Calculated properties

dititanium nitride (Ti2N) [Pmmn, no. 59]
functional: r2SCAN+SOC
ΔEf: -1.4 eV atom⁻¹
measured: Ti2N (P42/mnm): formation enthalpy -397.4 kJ/mol (handbook value quoted as experimental)